First-principles data

With r2SCAN+rVV10, we obtain for Cs₂RbSbCl₆ [Fm3̄m, #225] a volume of 36.4 A^3/atom.
With r²SCAN, we obtain for La₆CoSn₂ [Amm2, #38] a volume of 31.4 A^3/atom.
With r²SCAN, we obtain for Al2CS [P-4m2] a volume of 15.2 A^3/atom.
Calculations on Na2Te4O9 [P-1] with HSE06 yield a volume of 16.3 A^3/atom. In experiments on Na2Te4O9 (Pccn), the volume is 15.48 Å³/atom (298 K, diffraction).